Calculated properties

1. Pd2AgZn in P-1: DFT-HSE06 volume 15.4 Å³ per atom
2. hexagonal BaLiSn in P6₃/mmc: DFT (LDA) volume 30.1 Å³ per atom
3. CuHg2ScTe4 in Cm: MACE-MPA-0 (machine-learned potential) volume 34.1 Å³ per atom
4. cristobalite-type BAsO₄ in I-4: DFT (LDA) volume 10.7 Å³ per atom [measured: volume 11.26 Å³/atom (diffraction)]
5. hexagonal Rh₃Sb in P6₃/mmc: DFT-PBEsol volume 14.9 Å³ per atom
6. cubic MnPd₂In in Fm-3m, -0.75% biaxial strain in the (001) plane: DFT (LDA) volume 15.1 Å³ per atom
7. orthorhombic Mg₅S₃SeTe in Imm2: DFT-PBEsol volume 25.2 Å³ per atom
8. Al4N2AsSb in Pmm2: PET-OMAD-S (machine-learned potential) (remark: doubtful: it relaxed to a cell whose proportions differ from the given one's by over 8%) volume 16.6 Å³ per atom
9. monoclinic Ca₂PbBr₆ in C2/m: r2SCAN+rVV10 volume 33.3 Å³ per atom
10. Hf3Rh2Pt in P4/mmm: DFT-PBEsol volume 17.2 Å³ per atom
11. tetragonal Hf₄PtPd in P4/mmm, +2.4% uniaxial strain along [001]: DFT-r2SCAN volume 19.4 Å³ per atom
12. tetragonal YRu₂P₂ in I4/mmm: r2SCAN-L volume 15.7 Å³ per atom
13. monoclinic N₂S₃O in Cc: rVV10 volume 18.3 Å³ per atom
14. monoclinic MgZnGe₂As₄ in Pc: DFT-r2SCAN volume 23.6 Å³ per atom
15. anti-NiAs-type NbN: DFT-r2SCAN volume 10.7 Å³ per atom [measured: volume 10.55 Å³/atom (diffraction)]
16. tetragonal YTi₂Ru₃ in P4/mmm: DFT (LDA) volume 15.3 Å³ per atom